LiZnP in F-43m, -3% biaxial strain in the (111) plane by DFT (PBEsol) → computed energy band gap 0.94 eV [expt.: unstrained LiZnP (F-43m): band gap 2.04 eV (optical measurement at room temperature)]
MoRhP in #189 by DFT (r2SCAN) (remark: doubtful) → ρ(300 K) 88.1 μΩ·cm
trigonal LiNbO3, +1% biaxial strain in the (0001) plane by LC-ωPBE → computed energy band gap 10.49 eV [expt.: unstrained LiNbO3 (R3c): optical gap 3.81 eV (optical absorption)]
Ag2In in Cmcm, -1.5% biaxial strain in the (001) plane by DFT (PBEsol) → average volume per atom 18.1 Å³ per atom
Al5P2As2N in R3m by GFN1-xTB (tight binding) → average volume per atom 19.7 Å³ per atom
MnCuZn6 in #123, +2% biaxial strain in the (001) plane by DFT (PBEsol) → average volume per atom 13.1 Å³ per atom
Ga2ZnSnN4 in #6 by hybrid DFT (HSE06) → computed energy band gap 1.51 eV
NbRu2Pt in P4/mmm, +2.25% shear strain between [100] and [001] by DFT (r2SCAN) → mean NN distance 2.714 Å, smallest first-neighbour distance of ruthenium 2.714 Å, longest Ru bond length in the first coordination shell 2.776 Å